compound, space group, case, measured, method, remark, result
CdN6, C2, -, -, HSE06 hybrid DFT, doubtful: two programs disagree under PBEsol, unit-cell parameter b 5.813 Å
PtAlF₆, C2/m, -, -, r2SCAN+rVV10, doubtful: two programs disagree under rVV10, unit-cell parameter b 8.177 Å
GaCl, Cmcm, +1.6% uniaxial strain along [001], -, rVV10, doubtful, unit-cell parameter b 11.08 Å
CsAlSe3, Cc, -, -, HSE06 hybrid DFT, -, unit-cell parameter b 13.33 Å; lattice parameter c 6.816 Å; ρ 3.771 g/cm³; mean nearest-neighbour distance 2.642 Å; β angle of the conventional unit cell 113.3 °; d_min(Cs–first shell) 3.716 Å
ordered Cs₀.₅K₀.₅PO₂, C2, -, -, r2SCAN meta-GGA, doubtful: two programs disagree under PBEsol, unit-cell parameter b 9.775 Å
AgNCO, Cmcm, -, "a = 3.88, b = 10.752, c = 5.804 Å (crystal structure redetermination, on the paper's own axes), density = 4.107 g/cm³ (orthorhombic, single crystal, X-ray density, X-ray diffraction)", HSE06+D3, -, unit-cell parameter b 10.82 Å; lattice parameter c 5.857 Å; ρ 3.910 g/cm³; mean nearest-neighbour distance 1.432 Å; avg. distance from Ag to its 2 NNs 2.155 Å
GeS₂, Fdd2, -, "a = 11.66, b = 22.34, c = 6.86 Å (diffraction, on the paper's own axes), density = 2.942 g/cm³ (orthorhombic, 287 K)", r2SCAN meta-GGA, -, unit-cell parameter b 22.71 Å; ρ 2.705 g/cm³; mean nearest-neighbour distance 2.226 Å; avg. distance from Ge to its 4 NNs 2.228 Å
PrMn₂SiGe, Cmcm, -, -, DFT (PBEsol), -, unit-cell parameter b 10.39 Å
InSnF₅, Immm, -, -, r2SCAN meta-GGA, doubtful: two programs disagree under PBEsol, unit-cell parameter b 7.668 Å
Na2CuAg3Cl6, C2, -3.6% biaxial strain in the (100) plane, -, DFT (PBEsol), -, unit-cell parameter b 5.807 Å; lattice parameter c 7.849 Å; ρ 3.640 g/cm³; mean nearest-neighbour distance 2.442 Å; distance from Na to its farthest first-shell neighbor 2.662 Å
α-PbBiVO₅, -, uniaxial strain ε = -1.5% along [001], "PbBiVO5 (P-1): a = 5.609, b = 7.111, c = 7.298 Å (298 K, X-ray and neutron diffraction, on the paper's own axes)", r2SCAN meta-GGA, -, unit-cell parameter b 7.116 Å; lattice parameter c 7.075 Å; ρ 7.029 g/cm³; mean nearest-neighbour distance 1.895 Å; d_min(O–first shell) 1.698 Å; distance from O to its farthest first-shell neighbor 2.243 Å
ordered In₀.₅Ga₀.₅S, Pmn2₁, -, -, DFT (PBEsol), doubtful, unit-cell parameter b 4.466 Å